Calculated properties

Within r2SCAN+rVV10, Au2WSiTe5 (P-1, no. 2) is found to have a cell volume per atom of 27.6 Å^3/atom. Within r2SCAN meta-GGA, PtTi4N3 (P-6m2, no. 187) is found to have a cell volume per atom of 11.1 Å^3/atom. SrLa2MnAl2O9 (I4/mmm, no. 139) was studied in HSE06 hybrid DFT, where its cell volume per atom equals 10.8 Å^3/atom. BiRh3S6 (C2/m, no. 12) was studied in r2SCAN+rVV10, where its cell volume per atom equals 20.3 Å^3/atom. Within r2SCAN+rVV10, Mo2Se5 (R-3m, no. 166) is found to have a cell volume per atom of 21.7 Å^3/atom. Experiment gives MnRuAs (P-62m) a volume of 14.76 Å³/atom (diffraction). MnRuAs (Pnma) was studied in r2SCAN meta-GGA, where its cell volume per atom equals 15.0 Å^3/atom. MnInAs (P4/nmm, no. 129) was studied in r2SCAN meta-GGA, where its cell volume per atom equals 23.9 Å^3/atom. Within r2SCAN+U, Li6MnO4 (Pnma, no. 62) is found to have a cell volume per atom of 9.2 Å^3/atom. Within r2SCAN meta-GGA, Ru4C (P-3m1, no. 164) is found to have a cell volume per atom of 12.1 Å^3/atom. Ge3MoO9 (P1, no. 1) was studied in r2SCAN meta-GGA, where its cell volume per atom equals 11.8 Å^3/atom. SiB5C (C2/m) was studied in r2SCAN meta-GGA, where its cell volume per atom equals 8.8 Å^3/atom. Within r2SCAN meta-GGA, Ni3ScO6 (R-3, no. 148) is found to have a cell volume per atom of 9.3 Å^3/atom. Sr2TeO5 (Pnnm, no. 58) was studied in r2SCAN meta-GGA, where its cell volume per atom equals 17.4 Å^3/atom. Within r2SCAN meta-GGA, Pa2ZnSi2 (P4/mbm, no. 127) is found to have a cell volume per atom of 19.6 Å^3/atom. Within r2SCAN meta-GGA, NaCrTe2 (P-3m1, no. 164) is found to have a cell volume per atom of 26.4 Å^3/atom. ZrFe2Si2 (I4/mmm, no. 139) was studied in r2SCAN meta-GGA, where its cell volume per atom equals 14.3 Å^3/atom. Lu2NiO5 (C2/c, no. 15) was studied in r2SCAN+U, where its cell volume per atom equals 11.0 Å^3/atom. K2Mg3Pb2 (Ibam, no. 72) was studied in r2SCANh, where its cell volume per atom equals 30.1 Å^3/atom. Within r2SCAN+rVV10, Rb8Cu3Pd9S16 (Cm) is found to have a cell volume per atom of 23.8 Å^3/atom. TiVO4 (Cmmm, no. 65) was studied in r2SCAN+U, where its cell volume per atom equals 10.1 Å^3/atom. Bi2As2Se3 (R-3m, no. 166) was studied in r2SCAN+D4, where its cell volume per atom equals 26.9 Å^3/atom. NiSn2O5 (Pm, no. 6) was studied in r2SCAN+U+rVV10, where its cell volume per atom equals 11.3 Å^3/atom. Within rev-vdW-DF2, HfSnSe3 (R-3) is found to have a cell volume per atom of 27.6 Å^3/atom. When CuAlSe2 (I-42d) is measured, the volume is 21.54 Å³/atom (diffraction). Within r2SCAN+rVV10, chalcopyrite copper aluminum diselenide is found to have a cell volume per atom of 21.4 Å^3/atom.